cubic SrHfO<sub>3</sub>, +1.6% uniaxial strain parallel to [110] by LDA -> calculated E<sub>g</sub>^dir 3.713 eV [experiment: SrHfO3 (Pnma): band gap = 6.1 eV (film, spectroscopic ellipsometry)]
ordered Ge<sub>0.25</sub>Si<sub>0.75</sub>O<sub>2</sub> (C2), -0.8% uniaxial strain parallel to [010] by HSE06@PBE -> calculated E<sub>g</sub>^dir 6.840 eV
CoCuSb<sub>6</sub> (Pmn2<sub>1</sub>), +1.5% uniaxial strain parallel to [010] by LDA -> cell volume per atom 23.0 Å3/atom
ordered GeS<sub>0.5</sub>Te<sub>0.5</sub> (Cm), -1.2% uniaxial strain parallel to [100] by rev-vdW-DF2 -> strain energy 0.380 meV atom⁻¹, axial stress under uniaxial loading (tensile positive) -0.412 GPa
GeSiO4 (I-4) by PBEsol -> lowest optical-branch frequency at the BZ center (negative for an imaginary mode) 146.1 1/cm, mean electronic dielectric constant ε<sub>∞</sub> 2.492, directionally averaged long-wavelength refractive index 1.579, refractive index difference n<sub>e</sub> − n<sub>o</sub> 0.012
CsGaS<sub>2</sub>-mC16, (001) in-plane biaxial strain of +1.2% by PBE -> maximum first-shell bond length around gallium 2.327 Å, relative change in the (001) interplanar spacing -0.638 %
LuIn<sub>3</sub> (Pm-3m) by PBEsol -> cell volume per atom 23.2 Å3/atom [experiment: volume = 23.59 Å³/atom (diffraction)]
cubic LaTiO<sub>3</sub> (Pm-3m) by PBEsol -> DOS within ~0.2 eV of E<sub>F</sub> 0.396 states/eV per atom